DFT results

Sr<sub>6</sub>PtAu<sub>5</sub> [Cmmm, #65] was studied in DFT (r2SCAN) (remark: metallic, and in good metals electrons carry most of the heat), where its B/G equals 2.25, its longitudinal speed of sound equals 2.90 km/s, its transverse sound velocity equals 1.53 km/s, its average elastic wave velocity v<sub>m</sub> equals 1.71 km/s, its Θ<sub>D</sub> equals 170 K and its theoretical minimum κ<sub>L</sub> equals 0.37 W/m·K.

MgIr<sub>2</sub>O<sub>6</sub> [P4<sub>2</sub>/mnm, #136] was studied in DFT (r2SCAN), where its B/G equals 2.29, its longitudinal speed of sound equals 6.37 km/s, its transverse sound velocity equals 3.35 km/s, its average elastic wave velocity v<sub>m</sub> equals 3.74 km/s, its Θ<sub>D</sub> equals 508 K and its theoretical minimum κ<sub>L</sub> equals 1.5 W/m·K.

Within r2SCAN+rVV10, Ba<sub>2</sub>ZnP<sub>2</sub> [Ibam, #72] is found to have a B/G of 2.04, a longitudinal speed of sound of 4.04 km/s, a transverse sound velocity of 2.20 km/s, an average elastic wave velocity v<sub>m</sub> of 2.45 km/s, a Θ<sub>D</sub> of 240 K and a theoretical minimum κ<sub>L</sub> of 0.51 W/m·K.

In experiments on BaFe2Se3 (Pnma), the Debye temperature is 183 K (polycrystal, calorimetric, T^3 term of a T^3 + T^5 fit to low-temperature heat capacity). Within r2SCAN+rVV10, BaFe<sub>2</sub>Se<sub>3</sub> [Pm, #6] is found to have a B/G of 2.28, a longitudinal speed of sound of 3.34 km/s, a transverse sound velocity of 1.76 km/s, an average elastic wave velocity v<sub>m</sub> of 1.97 km/s, a Θ<sub>D</sub> of 201 K and a theoretical minimum κ<sub>L</sub> of 0.45 W/m·K.